formula & space group & system & functional & remark & result & expt. \\
\hline
Cu2SnS3 & Cm & -2% uniaxial strain along [100] & DFT (r2SCAN) & - & volume 20.0 Å³ per atom & unstrained Cu2SnS3 (Cc): volume 20.06 Å³/atom (293 K, diffraction) \\
rhombohedral HfWCN & R3m, No. 160 & under an applied pressure of 10 GPa & DFT (PBE) & - & lattice constant a 3.137 Å; lattice constant c 15.32 Å; density 14.82 g/cm³; mean distance to the nearest neighbour 2.187 Å; shortest distance from Hf to its first shell of neighbours 2.224 Å; longest distance from Hf to its first shell of neighbours 2.257 Å & - \\
orthorhombic ordered Ti0.5Hf0.5Si2 & F222, No. 22 & - & DFT (PBEsol) & - & energy of formation -0.62 eV per atom & - \\
trigonal Al3PAsSb & P3m1, No. 156 & - & PET-MAD-S 1.6 (machine-learned potential) & - & lowest optical phonon at the zone centre (negative if imaginary) 59.38 cm⁻¹ & - \\
tetragonal tin(IV) oxide & P42/nmc, No. 137 & - & DFT (PBE) & - & energy of formation -1.28 eV per atom & SnO2 (tetragonal, P42/mnm): formation enthalpy -580.7 kJ/mol (298 K) \\
trigonal IrCo2Ni & P3m1, No. 156 & +0.5% [1-100] uniaxial strain & PET-OMat-S (machine-learned potential) & - & energy relative to the unstrained cell 0.290 meV/atom; uniaxial stress, positive in tension 1.526 GPa & - \\
tetragonal bilayer calcium ruthenate & I4/mmm, No. 139 & in the Sr3Ru2O7 lattice & DFT (PBEsol) & doubtful & largest spin moment on one atom 1.075 μB & unstrained Ca3Ru2O7 (orthorhombic double-layered perovskite, AF-b phase, Cmc21): ordered moment 1.8 μB (single crystal, for Ru, 3.5 K, magnetic neutron diffraction) \\
trigonal ScBN2 & P3m1, No. 156 & - & DFT (PBEsol) & without LO-TO splitting & top optical phonon 1064 cm⁻¹ & - \\